Ga8PAs6Sb (space group Pmm2), ε_biax = +1% in the (001) plane by PET-OMAD-S (machine-learned potential) => average volume per atom 23 Å³ per atom
tungsten dinitride (space group P63/mmc) by PET-OMAD-S (machine-learned potential) => average volume per atom 9 Å³ per atom; vs expt.: WN2 (R-3m): volume = 13.18 Å³/atom (diffraction)
cubic dimagnesium germanide by DFT-PBE => average volume per atom 23 Å³ per atom
intermetallic GaAlBi2 (space group R3m) by DFT-PBE => average volume per atom 34 Å³ per atom
Sr2BiNbO6 (space group Pmm2) by PW91 => average volume per atom 18 Å³ per atom
lanthanum scandium aluminum oxide La2ScAlO6 (space group C2/m) by DFT (LDA) => average volume per atom 12 Å³ per atom
ZrTi3N4 (space group Pm-3m), +1% uniaxial strain along [001] by MACE-MPA-0 (machine-learned potential) => average volume per atom 10 Å³ per atom
Hg2P3Cl (space group C2/c) by DFT-PBEsol => average volume per atom 22 Å³ per atom
aluminum zirconium oxide Al2ZrO5 (space group Cmcm) by DFT-r2SCAN => average volume per atom 11 Å³ per atom
Ge3Si3N8 (space group Imm2), ε_biax = -1% in the (001) plane by PET-OMAD-S (machine-learned potential) => average volume per atom 9 Å³ per atom
intermetallic PtInSn (space group Pmmn) by PET-OMat-S (machine-learned potential) => average volume per atom 23 Å³ per atom
intermetallic IrPt4Al7 (space group P2/m) by DFT-r2SCAN => average volume per atom 17 Å³ per atom